How well do first-principles methods describe BaNi2P2 (I4/mmm)?

Superconducting temperature: calculated: r²SCAN 3.4 K; isotropic Eliashberg theory in r2SCAN 3.4 K; r2SCAN, by McMillan's formula 3.8 K; r2SCAN, by Allen and Dynes formula 4 K; anisotropic Eliashberg theory in r2SCAN 3.7 K | lab: 3 K
Lattice constant c: calculated: r²SCAN 12.01 Å; GGA-PBEsol 11.85 Å; GGA-PBE 11.96 Å | lab: 11.82 Å
Lattice constant a: calculated: GGA-PBEsol 3.86 Å; GGA-PBE 3.953 Å; r²SCAN 3.91 Å | lab: 3.947 Å
Band gap: calculated: r²SCAN 0.00 eV; PBEsol+DMFT 0.00 eV; GGA-PBEsol 0.00 eV; vdW-DF3-opt1 0.00 eV; revPBE 0.00 eV; r2SCAN+rVV10 0.00 eV; PBEsol+SOC 0.00 eV; HSE 0.00 eV; vdW-DF-C09 0.00 eV; r2SCAN+SOC 0.00 eV; vdW-DF 0.00 eV; WC 0.00 eV; GGA-PBE 0.00 eV; DFT-LDA 0.00 eV | lab: 0 eV (a metal, no gap)